Computed values

With HSE06+D3, we obtain for fluorite-type SrCl2 [Fm-3m] a cell volume per atom of 27 Å^3/atom. As measured, it has a volume of 28.30 Å³/atom (diffraction). Calculations on C40 CrSi2 with rVV10 yield a cell volume per atom of 12 Å^3/atom. When it is measured, the volume is 12.02 Å³/atom (diffraction). With BEEF-vdW, we obtain for orthorhombic CsErZnSe3 [Cmcm] a cell volume per atom of 31 Å^3/atom. Measurements on CsErZnSe3 (Cmcm) find a volume of 29.45 Å³/atom (153 K, diffraction). Calculations on cubic antiperovskite MgNi3C with PBE yield a cell volume per atom of 11 Å^3/atom. With r²SCAN, we obtain for EuF2 [Fm-3m] a cell volume per atom of 16 Å^3/atom. As measured, it has a volume of 16.23 Å³/atom (diffraction). With SCAN, we obtain for MgIn2S4 [Imma] a cell volume per atom of 22 Å^3/atom. In experiments on MgIn2S4 (Fd-3m), the volume is 21.80 Å³/atom (diffraction). With LAK, we obtain for L21 Ni2NbAl a cell volume per atom of 14 Å^3/atom. With vdW-DF-cx, we obtain for rhombohedral Be2SiO4 [R-3] a cell volume per atom of 9 Å^3/atom. Measurements on Be2SiO4 (R-3) find a volume of 8.85 Å³/atom (diffraction). With vdW-DF2, we obtain for spinel MnCr2S4 [Fd-3m] a cell volume per atom of 20 Å^3/atom. Experimentally, it has a volume of 18.45 Å³/atom (diffraction). With r²SCAN+D4, we obtain for NaBa2Cu3S5 [C2/m] a cell volume per atom of 21 Å^3/atom. In experiments on it, the volume is 21.35 Å³/atom (293 K, diffraction). Calculations on half-Heusler TiCoSb with PBE yield a cell volume per atom of 17 Å^3/atom. Calculations on spinel Fe2GeO4 with rVV10 yield a cell volume per atom of 11 Å^3/atom. Experimentally, it has a volume of 10.63 Å³/atom (diffraction). Calculations on cubic Ba4Au3Ge20 [Pm-3n] with rev-vdW-DF2 yield a cell volume per atom of 24 Å^3/atom. Experimentally, it has a volume of 23.32 Å³/atom (diffraction). Calculations on delta-MoN [P63mc] with vdW-DF2 yield a cell volume per atom of 11 Å^3/atom. In experiments on it, the volume is 10.01 Å³/atom (diffraction). With MACE-MPA-0 (a learned potential that was trained on PBE), at its own relaxed structure and not DFT's, we obtain for B2 ScIr a cell volume per atom of 17 Å^3/atom. Experimentally, it has a volume of 16.48 Å³/atom (diffraction). Calculations on NaCl-type SrS with revTPSS yield a cell volume per atom of 28 Å^3/atom. Experiment gives it a volume of 27.26 Å³/atom (diffraction). Calculations on NaVSi2O6 pyroxene with PBEsol yield a cell volume per atom of 11 Å^3/atom. In the lab, NaVSi2O6 (C2/c) shows a volume of 10.67 Å³/atom (296 K, diffraction). Calculations on Th2S3 [Pnma] with optB88-vdW yield a cell volume per atom of 23 Å^3/atom. Experimentally, it has a volume of 23.61 Å³/atom (diffraction). With LDA, we obtain for β-BeI2 a cell volume per atom of 31 Å^3/atom. Experiment gives it a volume of 33.01 Å³/atom (diffraction). Calculations on YbIn3 [Pm-3m] with r²SCAN0 yield a cell volume per atom of 25 Å^3/atom. In experiments on it, the volume is 24.60 Å³/atom (diffraction). Calculations on zircon-type HoVO4 with rVV10 yield a cell volume per atom of 14 Å^3/atom. In experiments on it, the volume is 12.98 Å³/atom (diffraction). With MS2, we obtain for Li2In2GeSe6 [Cc] a cell volume per atom of 26 Å^3/atom. In the lab, Li2In2GeSe6 (Cc) shows a volume of 25.68 Å³/atom (296 K, diffraction). Calculations on orthorhombic BaZnF4 [Cmc21] with vdW-DF-cx yield a cell volume per atom of 15 Å^3/atom. As measured, BaZnF4 (Cmc21) has a volume of 14.87 Å³/atom (200 K, diffraction). Calculations on RbPSe6 [Pca21] with vdW-DF3-opt2 yield a cell volume per atom of 28 Å^3/atom. Experiment gives it a volume of 28.92 Å³/atom (293 K, diffraction).